Within PBEsol, Mg2Zn4S2TeSe3 (space group C2) is found to have an atomic volume of 23.3 A^3/atom. GeNi₃Si₂ (space group P4mm, no. 99) was studied in MACE-MPA-0 (machine-learned potential) (remark: without LO-TO splitting), where its highest-frequency Γ mode without LO–TO splitting equals 327 cm^-1. Within PBEsol, Pb₃Sn₂S₄Se (space group R3m, no. 160) (-0.8% (0001) biaxial strain) is found to have an atomic volume of 25.1 A^3/atom. Within r2SCAN, ordered Ba₀.₂₅Sr₀.₅Ca₀.₂₅Se₀.₅S₀.₅ (space group P2/m, no. 10) is found to have a static dielectric constant of 14.4. Within SevenNet-0 (machine-learned potential), ε-Ti₂N (remark: without LO-TO splitting) is found to have a highest-frequency Γ mode without LO–TO splitting of 519 cm^-1. K3Au3H4F2 (space group Cm) was studied in r2SCAN, where its electron effective mass equals 0.55 m₀. V2Mn3Al (space group Cmmm) was studied in PBEsol (remark: doubtful), where its D(E) averaged from about 0.2 eV below to about 0.2 eV above EF equals 0.613 states/eV per atom, its spin polarisation near the Fermi level equals -72.62 %, its GH equals 118.0 GPa, its Young's modulus (Voigt–Reuss–Hill average) equals 299.6 GPa, its largest atomic spin magnetic moment equals 1.014 μB and its Voigt-Reuss-Hill Poisson ratio ν_VRH equals 0.270. Within PBEsol, Ba3AlN3 (space group P63/m) is found to have an atomic volume of 22.3 A^3/atom. Within PBEsol, FeCo₂NiN (space group P4/mmm, no. 123) is found to have an E_form of -0.06 eV atom⁻¹. Within PBEsol, ordered Ga₀.₂In₀.₈N (space group Imm2, no. 44) is found to have an atomic volume of 14.6 A^3/atom. Within PBEsol, Al₇As₂Sb₅ (space group R3m, no. 160) (remark: without LO-TO splitting) is found to have a highest-frequency Γ mode without LO–TO splitting of 359 cm^-1. ordered Mg₀.₅Cd₀.₂₅Zn₀.₂₅Te (space group P4̄m2, no. 115) was studied in PET-OMat-S+D3(BJ) (machine-learned potential) (remark: without LO-TO splitting), where its highest-frequency Γ mode without LO–TO splitting equals 291 cm^-1. Within MACE-MPA-0+D3(BJ) (machine-learned potential), As₄Se₅ (space group P2₁/m, no. 11) (at p = 6 GPa) is found to have an atomic volume of 22.9 A^3/atom. Within r2SCAN, ordered GaP₀.₂₅As₀.₅Sb₀.₂₅ (space group I4̄2m, no. 121) is found to have a reciprocal of the direction-averaged inverse hole effective mass of 0.144 m₀. Within LDA, Ti₂GeAsTe₂ (space group P4̄m2, no. 115) (at the lattice parameters of Ti₂SiAsTe₂) is found to have a calculated electronic band gap of 0.00 eV. SnPbGe2Si8 (space group P1) was studied in TASK, where its electron effective mass equals 0.21 m₀. Within HSE06, WH (space group P6₃/mmc, no. 194) (-4.5% (0001) biaxial strain) is found to have an atomic volume of 8.2 A^3/atom. In experiments on unstrained GdScO3 (Pnma), the volume is 12.47 Å³/atom (diffraction). Within r2SCAN, perovskite GdScO₃ (uniaxially strained by -3% along [001]) is found to have an atomic volume of 12.4 A^3/atom. Within r2SCAN, Hf₄Ir₄BiSb₃ (space group P4̄3m, no. 215) is found to have a calculated density of 13.48 g/cc, an avg. NN distance rNN of 2.728 Å, an a-axis lattice constant of 6.328 Å, a mean separation ⟨d⟩ between antimony and its 4 closest neighbors of 2.729 Å and a mean separation ⟨d⟩ between bismuth and its 4 closest neighbors of 2.776 Å. Within Stillinger-Weber (force field), Hg3ZnSeTe3 (space group Pmm2) is found to have a bulk modulus B of 47 GPa. Within HSE06, Sn₂Ge₄SeTe₅ (space group P3m1, no. 156) is found to have a calculated minimum direct band gap of 0.634 eV. ordered TiPtPdIn₀.₅Al₀.₅ (space group P4̄m2, no. 115) was studied in MACE-MPA-0 (machine-learned potential) (remark: doubtful: it relaxed to a cell whose proportions differ from the given one's by over 8%; without LO-TO splitting), where its highest-frequency Γ mode without LO–TO splitting equals 281 cm^-1. MgAg₂SnS₄ (space group I4̄2m, no. 121) was studied in LDA, where its E_form equals -0.61 eV atom⁻¹. Within r2SCAN, AlPS₄ (space group I4̄, no. 82) (+1.5% (001) biaxial strain) is found to have an a-axis lattice constant of 5.674 Å, a cell parameter along the c axis of 8.568 Å, a calculated density of 2.242 g/cc, an avg. NN distance rNN of 2.087 Å, a shortest P nearest-neighbour distance of 2.050 Å and a distance from P to its farthest first-shell neighbor of 2.050 Å.